First-principles data

Q: What does SevenNet-l3i5 (machine-learned potential) give for Ca$_{2}$Au$_{2}$PSb in P3m1, no. 156 (at 1 GPa)?
A: The mean atomic volume is 23.2 Å3/atom.

As measured, unstrained Li2Te (Fm-3m) has a volume of 22.93 Å³/atom (diffraction).
Q: What does PBEsol+D3(BJ) give for antifluorite Li$_{2}$Te (-1.5% biaxial strain in the (001) plane)?
A: The mean atomic volume is 20.8 Å3/atom.

Q: What does PET-OMAD-S (machine-learned potential) give for TiNi$_{2}$Al$_{3}$ in P4/mmm, no. 123?
A: The mean atomic volume is 13.1 Å3/atom.

Task: estimate the SOGGA result for CdSiN$_{2}$ in I$\bar{4}$2d, no. 122 (-2.4% biaxial strain in the (001) plane).
Answer: mean atomic volume 11.5 Å3/atom